First-principles data

orthorhombic WInO4 (#65), neutral vacancy on the W sublattice, 24-atom cell by r²SCAN+SOC → N(E) within ~0.4 eV of EF 0.544 states/eV per atom
tetragonal TiNi2Al5 (#139), neutral He interstitial, 32-atom cell by HSE06 → N(E) within ~0.4 eV of EF 0.244 states/eV per atom
trigonal Hf3MoC2Si2 (#156), neutral vacancy on the Hf sublattice (site 3 of 3), 32-atom cell, from the pure elements by PBEsol → E_f 4.96 eV
hexagonal BiSeBr (#186), two-dimensional structure, 2 layers by PBEsol+D3 → theoretical Eg^dir 1.441 eV; vs expt.: BiSeBr (Pnma): smallest direct gap 1.54 eV (film, room-temperature photoluminescence peak)
Cu3Al5 (C2/m) by r2SCAN → formation enthalpy -0.11 eV/atom
monoclinic TiTaO4 (#14) by PBEsol → net spin moment 0.12 μB/atom
monoclinic Cu4AlGa2BS8 (#5) by PBEsol (remark: doubtful: it relaxed to a cell whose proportions differ from the given one's by over 8%) → harmonic mean of the directional hole effective masses 0.731 m_e, energy of mixing ΔE_mix (reference states: Cu2AlGaS4 and Cu2GaBS4, both in space group I-4) 17.32 meV atom⁻¹
La2Ni2In (P4/mbm), (100) surface, 11.3 Å film by LDA (remark: doubtful: it includes the strain energy of another functional's geometry) → surface energy per unit area 1.29 J/m^2